Computed values

We ran DFT (PBEsol) on TlGaBi2 (P4/mmm) (on the lattice of TlInBi2) (remark: doubtful) and found that its ⟨v<sub>F</sub>⟩ is 6.196 10⁵ m/s.

We ran DFT (PBEsol) on In3Ga (Cmmm) (at 1 GPa) (remark: doubtful) and found that its ⟨v<sub>F</sub>⟩ is 10.81 10⁵ m/s.

We ran PBE+rVV10L on cubic AlFeCo<sub>2</sub> (#225) (+1.5% uniaxial strain along [001], other dimensions held) and found that its ⟨v<sub>F</sub>⟩ is 6.366 10⁵ m/s and its highest spin moment of any atom is 2.760 Bohr magnetons. Experiment gives CoFe0.5Al0.5 (Pm-3m) an ordered moment of 2.68 μB (film, 10 nm, for Fe, 300 K, XMCD sum rules).

We ran DFT (PBEsol) on trigonal AlCuAg (#156) and found that its ⟨v<sub>F</sub>⟩ is 9.326 10⁵ m/s.

We ran DFT (r2SCAN) on cubic Au (#229) and found that its ⟨v<sub>F</sub>⟩ is 14.58 10⁵ m/s, its elastic stiffness coefficient c<sub>11</sub> is 142.0 GPa, its elastic stiffness coefficient c<sub>12</sub> is 151.9 GPa and its elastic stiffness coefficient c<sub>44</sub> is 55.82 GPa.

When L21 InCo<sub>2</sub>Fe (+1.5% biaxial strain in the (001) plane) is calculated with DFT (PBEsol), the ⟨v<sub>F</sub>⟩ is 5.434 10⁵ m/s, the highest spin moment of any atom is 2.800 Bohr magnetons, the strain energy E<sub>s</sub> is 3.359 meV per atom and the mean in-plane stress (negative in compression) is 2.765 GPa.

We ran PBEsol+SOC on Li2PdCd (Fm-3m) (on the lattice of Li2PdAg) (remark: doubtful) and found that its ⟨v<sub>F</sub>⟩ is 9.241 10⁵ m/s.

We ran DFT (PBEsol) on B2 AgMg (remark: doubtful) and found that its ⟨v<sub>F</sub>⟩ is 12.88 10⁵ m/s.

When AlSi3 (P-6m2) is calculated with DFT (PBEsol) (remark: doubtful), the ⟨v<sub>F</sub>⟩ is 12.43 10⁵ m/s.

We ran DFT (r2SCAN) on Hg (P6/mmm) (+1.6% uniaxial strain along [0001], other dimensions held) and found that its ⟨v<sub>F</sub>⟩ is 9.834 10⁵ m/s, its strain energy E<sub>s</sub> is 0.499 meV per atom and its uniaxial stress (tension positive) is 0.466 GPa.

We ran vdW-DF-C09 on ZnCu2 (I4/mmm) (on the lattice of MgCu2) (remark: doubtful) and found that its ⟨v<sub>F</sub>⟩ is 11.36 10⁵ m/s.

When orthorhombic In<sub>3</sub>Ag (#71) is calculated with DFT (PBEsol) (remark: doubtful), the ⟨v<sub>F</sub>⟩ is 10.91 10⁵ m/s.

When orthorhombic Zn (#69) is calculated with optB88-vdW (remark: doubtful), the ⟨v<sub>F</sub>⟩ is 15.04 10⁵ m/s.

We ran DFT (LDA) on L12 Al<sub>3</sub>Y (#221) (remark: doubtful) and found that its ⟨v<sub>F</sub>⟩ is 7.584 10⁵ m/s.

When cubic Pd<sub>3</sub>Ge (#221) is calculated with WC, the ⟨v<sub>F</sub>⟩ is 2.487 10⁵ m/s.

When cubic GaTlMg<sub>2</sub> (#216) is calculated with DFT (r2SCAN) (remark: doubtful), the ⟨v<sub>F</sub>⟩ is 9.863 10⁵ m/s.